Calculated properties

compound, space group, case, lab value, method, remark, result
ordered Mg0.5Zn0.5Se, -, "thin film exposing the (11-20) face, about 8 Å thick ({110} on the underlying cubic axes), with O for the outermost Se", -, HSE06+D3(BJ)-ATM, -, VBM depth below vacuum 5.97 eV
monoclinic tungsten sulfoselenide (WSeS), No. 12, -, "WSeS (P3m1): optical gap = 1.84 eV (film, 1 layer, photoluminescence band centre)", RPBE, -, computed maximum gap around the Fermi energy 0.953 eV; computed occupied-unoccupied gap 0.953 eV
orthorhombic ordered Mg0.6Zn0.4O, No. 71, "(0 1 0)-oriented surface, 8.6 Å film", -, PBEsol+D3(BJ)+U, doubtful: it includes the strain energy of another functional's geometry, E_surf 1.50 J/m2
MnO, -, "(001) film, about 11 Å thick, with Fe for the outermost Mn", -, GGA-PBEsol, -, E_vac − E_F 3.57 eV
Ca2CuO2Cl2, I4/mmm, "(100) surface, 5.7 Å film", -, AM05, -, E_vac − E_F 4.40 eV
trigonal ordered AlP0.5As0.5, No. 156, "(11-20)-oriented surface, 5.9 Å film", -, GGA-PBE, -, VBM depth below vacuum 5.68 eV
NaH, Fm-3m, "(001) surface, 16.8 Å film", -, HSE06@PBE, -, computed band-gap energy 4.11 eV
ordered HfS0.75Se1.25, -, two-dimensional (2D) nanosheet, -, HSE, -, computed band-gap energy 1.43 eV
tetragonal calcium diazenide (CaN2), No. 139, -, -, PBE+D4, -, DOS within ~0.2 eV of E_F 0.438 states/eV per atom; Fermi-surface average of v_F 5.540 10⁵ m/s
WC-type niobium nitride, -, -, -, GGA-PBE, -, DOS within ~0.2 eV of E_F 0.122 states/eV per atom
trigonal Li2SnN2, No. 164, "(10-11)-oriented surface, 10.1 Å film", -, GGA-PBEsol, -, VBM depth below vacuum 3.94 eV
tetragonal strontium hafnate, -, "(1 0 0)-oriented surface, 11.4 Å film", -, GGA-PBE, doubtful: it includes the strain energy of another functional's geometry, E_surf 1.22 J/m2